Calculated properties

DFT-PBE gives the vanadium tungsten molybdenum silicide VWMoSi6 (space group Fmm2) an energy of formation of -0.4 eV per atom.
PBE+U predicts that the strontium cobalt bismuth oxide Sr2CoBi2O6 (space group Cmmm) has a volume of 16 Å³ per atom.
DFT-PBE gives rock-salt HgTe a volume of 29 Å³ per atom. In experiments on HgTe (F-43m), the volume is 33.85 Å³/atom (diffraction).
DFT-PBE gives L12 Pd3Ti (lattice fixed to that of TiZn3) a mean Fermi velocity of 2.412 10⁵ m/s.
HSE06@PBE gives smithsonite (CO3Zn) a computed band gap of 5.8 eV.
DFT (LDA) gives intermetallic PtCuSn2 (space group P-3m1) (+1% equibiaxial strain in (0001)) a lattice constant a of 4.108 Å, a lattice constant c of 5.152 Å, a density of 10.94 g/cm³, a mean distance to the nearest neighbour of 2.634 Å, a shortest distance from Sn to its first shell of neighbours of 2.691 Å and a longest distance from Sn to its first shell of neighbours of 2.706 Å.
MS2 gives intermetallic In2NiSn (space group Fm-3m) a volume of 21 Å³ per atom.
MS2 predicts that SnO2 (space group P6222) has a computed band gap of 2.1 eV. Experiment gives SnO2 (phase not stated) a band gap of 3.6 eV (macroscopic bulk).
non-SCC DFTB (tight binding) gives O2Si (space group I-4) (+1.5% equibiaxial strain in (110)) a volume of 15 Å³ per atom. As measured, unstrained O2Si (P3221) has a volume of 13.03 Å³/atom (diffraction).
DFT-PBEsol predicts that intermetallic TaNi3Cu3Ga (space group Pmmm) (-0.8% uniaxial deformation along [100]) has a longest distance from Ga to its first shell of neighbours of 2.652 Å.
PET-OMAD-S (machine-learned potential) predicts that YScAlN3 (space group P3m1) (remark: without LO-TO splitting) has a top optical phonon of 675 cm⁻¹.
DFT-PBE predicts that the cobalt telluride CoTe (space group P63/mmc) has a lattice constant a of 3.911 Å, a lattice constant c of 5.299 Å, a density of 8.825 g/cm³, a mean distance to the nearest neighbour of 2.618 Å, a shortest distance from Te to its first shell of neighbours of 2.618 Å and a longest distance from Te to its first shell of neighbours of 2.618 Å. Experimentally, it has a = 3.88, c = 5.37 Å (B8) and a density of 8.77 g/cm³ (B8).
DFT-PBE gives IrPt2PdSi4 (space group Pm) (-1% biaxial strain in the (001) plane) a volume of 15 Å³ per atom.
PBE+U gives BiCr2O6Sb (space group R3) an energy of formation of -2.0 eV per atom.
GFN1-xTB (tight binding) predicts that CdZnGa4O8 (space group F-43m) has a longitudinal speed of sound in a polycrystal of 4.676 km/s, a transverse speed of sound in a polycrystal of 2.277 km/s and an elastic Debye temperature of 333.7 K.
Stillinger-Weber (force field) predicts that CdSTe5Zn5 (space group P3m1) has a shear modulus (Hill average) of 22.45 GPa, a Young's modulus (Hill average) of 59.55 GPa, an elastic constant C11 of 87.17 GPa, an elastic constant C12 of 44.23 GPa, an elastic constant C13 of 39.64 GPa and an elastic constant C33 of 93.85 GPa.